DFT results

compound & space group & case & theory & remark & result & measured \\
\hline
rhombohedral VNiF (vanadium nickel fluoride) & R3m, #160 & (11$\bar{2}$0)-oriented surface, 5.2 Å thin film & PBE & - & WF 4.23 eV & - \\
cubic Ag$_{3}$Pt intermetallic & Pm$\bar{3}$m, #221 & (111)-oriented surface, 9.3 Å thin film & PBE & - & WF 4.79 eV & - \\
HfZrCl8 & P2 & - & PBEsol & doubtful & average electron effective mass 5.36 m_0 & - \\
orthorhombic ordered Sn$_{0.25}$Ge$_{0.25}$Si$_{0.5}$O$_{2}$ & Imm2, #44 & - & PBEsol & - & average electron effective mass 0.30 m_0 & - \\
CsBa3 & Fm-3m & - & PBEsol & - & V/N 64.9 Å^3/atom & - \\
tetragonal Mn$_{2}$Sb (dimanganese antimonide) & P4/nmm, #129 & - & LDA & not the ground state & total magnetic moment per atom 1.48 μ_B/atom & net moment = 0.58 μB/atom (roughly, on a bulk sample) \\
TiMoC & P3m1 & - & SevenNet-0 (machine-learned potential) & - & Hill shear modulus 91.11 GPa; Young's modulus (Voigt–Reuss–Hill average) 237.7 GPa; second-order elastic constant C$_{11}$ 330.9 GPa; second-order elastic constant C$_{12}$ 118.7 GPa; second-order elastic constant C$_{13}$ 141.2 GPa; second-order elastic constant C$_{33}$ 363.3 GPa & - \\
hexagonal ZrMoS$_{4}$ (zirconium molybdenum sulfide) & P$\bar{6}$m2, #187 & chlorine atom occupying a sulfur lattice site ($\mathrm{Cl_{S}}$) (next to 3 Zr), biaxial ε$_{∥}$ = -1.6% on (0001), doping level 1/16 & LDA & - & average DOS within approximately ±0.4 eV of the Fermi level 0.268 states/eV per atom & - \\
monoclinic ordered WSe$_{1.5}$S$_{0.5}$ & Cm, #8 & 2D form, 2L & LDA & doubtful & CBM depth below vacuum 4.03 eV & - \\
orthorhombic ordered W$_{0.5}$Mo$_{0.5}$N & Imm2, #44 & (100)-oriented surface, 5.7 Å thin film & PBE & doubtful & average DOS within approximately ±0.2 eV of the Fermi level 0.374 states/eV per atom & - \\
L11 NiCu & - & (10$\bar{1}$0)-oriented surface, 4.3 Å thin film & RPBE & - & average DOS within approximately ±0.2 eV of the Fermi level 1.103 states/eV per atom; spin polarization near E$_{F}$ -59.07 %; maximum site-projected spin moment 0.567 Bohr magnetons & - \\
rhombohedral ScInAl$_{2}$O$_{6}$ (scandium indium aluminum oxide) & R3, #146 & - & LDA & - & average electron effective mass 0.40 m_0 & - \\
monoclinic ZnZrO$_{3}$ (zinc zirconate) & C2/m, #12 & - & MACE-MPA-0+D3(BJ) (machine-learned potential) & - & incompressibility 129 GPa & - \\
monoclinic ordered Zr$_{0.5}$Ti$_{0.5}$NCl & P2/m, #10 & 2D form, layer number N = 1 & PBE+D3(BJ) & - & CBM depth below vacuum 5.47 eV & - \\
MoSiC2 & P63mc & neutral C vacancy (next to 3 Mo and 1 Si), 32-atom cell, from the pure elements & PBEsol & - & formation enthalpy 0.39 eV & - \\
trigonal In$_{5}$AlN$_{6}$ (indium aluminum nitride) & P31m, #157 & - & GFN1-xTB (tight binding) & - & V/N 16.5 Å^3/atom & - \\
hexagonal NbMoSe$_{4}$ (niobium molybdenum selenide) & P$\bar{6}$m2, #187 & indium atom occupying a molybdenum lattice site ($\mathrm{In_{Mo}}$), 1 out of 4 & r2SCAN+D3(BJ) & - & substitution energy 3.80 eV & - \\
orthorhombic TiNiSi$_{2}$ (titanium nickel silicide) & Pmm2, #25 & indium atom occupying a silicon lattice site ($\mathrm{In_{Si}}$) (site 1 of 2), 1 out of 16 & r2SCAN & - & average DOS within approximately ±0.4 eV of the Fermi level 0.482 states/eV per atom & - \\
trigonal TiTa$_{2}$AlC$_{2}$ (titanium tantalum aluminum carbide) & P3m1, #156 & - & WC & doubtful: it includes the strain energy of another functional's geometry & enthalpy of formation -0.72 eV atom⁻¹ & - \\
monoclinic Ir$_{2}$PdNiGe$_{4}$ (iridium palladium nickel germanide) & Pm, #6 & - & PBEsol & - & average DOS within approximately ±0.4 eV of the Fermi level 0.283 states/eV per atom & - \\
trigonal ordered Cd$_{0.5}$Zn$_{0.5}$O & P3m1, #156 & - & PBE & - & enthalpy of formation -1.18 eV atom⁻¹ & - \\
Zr3MoN4 & P-6m2 & - & MACE-MPA-0 (machine-learned potential) & - & incompressibility 224 GPa & - \\
MgZnO2 & P3m1 & neutral Mg-on-Zn antisite, 36-atom cell & PBE & - & mean outward NN displacement Δr around the defect -0.021 Å; max. displacement of host atoms 0.036 Å & - \\
1T-SnSSe & - & neutral sulfur antisite on the tin site ($\mathrm{S_{Sn}}$), +0.8% biaxial strain in the (0001) plane, 27-atom supercell & PBE+D3(BJ) & - & mean outward NN displacement Δr around the defect -0.038 Å; max. displacement of host atoms 0.175 Å & - \\
tetragonal Bi$_{2}$O$_{2}$Te (bismuth oxytelluride) & I4/mmm, #139 & - & PBE & - & enthalpy of formation -0.87 eV atom⁻¹ & - \\
monoclinic ordered MgAl$_{0.5}$In$_{0.5}$PO$_{5}$ & P2$_{1}$, #4 & - & PBEsol & - & maximum zone-centre vibrational frequency of the computational cell 1114 cm⁻¹ & - \\
trigonal Hf$_{2}$Zr$_{3}$TiN$_{6}$ (hafnium zirconium titanium nitride) & P3m1, #156 & - & PBE & - & average DOS within approximately ±0.4 eV of the Fermi level 0.332 states/eV per atom & - \\
orthorhombic ordered Al$_{0.75}$In$_{0.25}$P$_{0.5}$As$_{0.5}$ & Fmm2, #42 & - & SevenNet-l3i5 (machine-learned potential) & - & maximum zone-centre vibrational frequency of the computational cell 396.5 cm⁻¹; ΔH$_{mix}$ relative to In$_{2}$PAs (P$\bar{4}$m2) and Al$_{2}$PAs (P$\bar{4}$m2) 1.224 meV per atom & - \\
trigonal Ga$_{3}$AsSb$_{2}$ & P3m1, #156 & (11$\bar{2}$0)-oriented surface, 4.3 Å thin film & revPBE & - & calculated E$_{g}$ 1.27 eV & - \\
orthorhombic Pt$_{3}$Au$_{2}$Ag intermetallic & Amm2, #38 & (010)-oriented surface, 4.2 Å thin film & BLYP & - & average DOS within approximately ±0.2 eV of the Fermi level 1.139 states/eV per atom & - \\
1T-titanium diselenide & P$\bar{3}$m1, #164 & 2D form, 2L & PBE+D3(BJ) & - & average distance from each atom to its closest neighbor 2.543 Å; geometric thickness (center to center of the outermost atoms) 9.075 Å; mean interlayer spacing ⟨d⟩ 5.938 Å & - \\
tetragonal AsF$_{5}$ (arsenic pentafluoride) & I4/m, #87 & - & PBE+D3 & - & V/N 13.8 Å^3/atom & AsF5 (P63/mmc): volume = 15.42 Å³/atom (diffraction) \\